Calculated properties

MgTaRu2 (P4/mmm)
functional: MACE-MPA-0 (machine-learned potential)
elastic stiffness coefficient c44: 66.19 GPa
VRH Poisson's ratio: 0.294
longitudinal wave speed cL in a polycrystal: 5.185 km s⁻¹
transverse wave speed cT in a polycrystalline solid: 2.800 km s⁻¹
Debye temperature derived from elastic moduli: 371.4 K

rhombohedral Ge1 La2 Ni3 (R-3m)
functional: r²SCAN
lowest zone-centre optic mode frequency (negative when imaginary): 65.99 1/cm

trigonal Co2 P2 Zr1 (P-3m1), +3% [11-20] uniaxial strain, lateral dimensions fixed
functional: HSE06
lowest zone-centre optic mode frequency (negative when imaginary): 168.2 1/cm

monoclinic Ca2 Cu2 Ga1 (C2/m)
functional: PET-OMat-S (machine-learned potential)
average volume per atom: 21.0 Å³/atom

monoclinic Cs1 H4 N2 Rb1 (Pm)
functional: PET-OMAD-S (machine-learned potential)
average volume per atom: 15.9 Å³/atom

monoclinic Ga2 S2 Te1 (Cc), +3% [100] uniaxial strain, lateral dimensions fixed
functional: B1WC
calculated minimum direct energy gap: 2.652 eV

monoclinic As1 Br4 Sb3 Te4 (Cm)
functional: DSH
calculated electronic band gap: 1.17 eV

scheelite-type LuVO4 (I41/a)
functional: HSE06
average volume per atom: 11.4 Å³/atom
experiment: LuVO4 (I41/amd): volume = 12.80 Å³/atom (298 K, diffraction)

orthorhombic C4 Mo1 Ti2 Zr1 (Pmmm)
functional: PBEsol
E_f: -0.69 eV per atom

Ba2LaBiO6 (Fm-3m)
functional: r2SCAN+rVV10
E_f: -2.64 eV per atom

cubic C1 Co6 In2 N1 (Fm-3m)
functional: r²SCAN
remark: doubtful: the cells may be in different spin or electronic states, so their differences needn't come from the stated change
ΔE_mix vs. Pm-3m Co3InN and Pm-3m Co3InC: -33.65 meV/atom

monoclinic Ag1 Cu1 Ge1 S2 Te1 (Cm), (010) in-plane biaxial strain of +1.5%
functional: PBEsol
remark: without LO-TO splitting
highest Γ-point phonon frequency: 357 1/cm

orthorhombic Ge1 Hf1 O8 Ti2 (Imm2)
functional: r²SCAN
E_f: -3.00 eV per atom

Cu2MnSiSe4 (I-42m), -0.8% biaxial strain in the (001) plane
functional: LDA
net magnetic moment μ: 0.62 μ_B/atom

hexagonal Ir1 Pb1 (P63/mmc)
functional: SCAN+rVV10
calculated electronic band gap: 0.00 eV

rhombohedral Ir1 Na1 S2 (R-3m)
functional: LDA
orientationally averaged effective hole mass (harmonic average): 0.793 m_e

rhombohedral Ba2 Cu1 Pt1 (R3m)
functional: r²SCAN
ab-plane ρ × λ: 17.67 10⁻¹⁶ Ω m²
ρλ along the c-axis: 21.95 10⁻¹⁶ Ω m²

cubic Cs2AgBiBr6 (cesium silver bismuth bromide) (Fm-3m), (001) in-plane biaxial strain of +1%
functional: M11
calculated electronic band gap: 6.75 eV
experiment: unstrained Cs2AgBiBr6 (cubic double perovskite, Fm-3m): band gap = 2.22 eV (powder, UV-Vis absorption)

monoclinic Cl2 I4 K2 Sn1 (C2/m)
functional: HLE16
remark: doubtful
ε∞ (isotropic average): 3.089
directionally averaged long-wavelength refractive index: 1.758

Cu6Zn2N (Fm-3m)
functional: PBEsol
remark: without LO-TO splitting
highest Γ-point phonon frequency: 523 1/cm

CaSn2S3 (I4/mmm)
functional: PBEsol
lattice parameter a: 4.040 Å
lattice parameter c: 17.22 Å
density: 4.417 g/cm^3
average nearest-neighbor distance: 2.827 Å
shortest Ca–neighbor distance in the first coordination shell: 2.817 Å
longest Ca–neighbour distance in the first coordination sphere: 2.857 Å

trigonal In1 Pd1 Sb1 (P3m1)
functional: SevenNet-l3i5 (machine-learned potential)
remark: doubtful: it relaxed to a cell whose proportions differ from the given one's by over 8%
GH: 5.76 GPa
VRH Young's modulus: 16.86 GPa
elastic stiffness coefficient c11: 78.61 GPa
elastic stiffness coefficient c12: 71.29 GPa
elastic stiffness coefficient c13: 79.49 GPa
elastic stiffness coefficient c33: 107.7 GPa

tetragonal Al1 As3 B2 (I-4m2), 7.5 GPa
functional: r²SCAN
relative volume change: -5.809 %

rhombohedral ordered Mg0.2Hg0.8Se (R3m)
functional: HSE06
calculated electronic band gap: 0.25 eV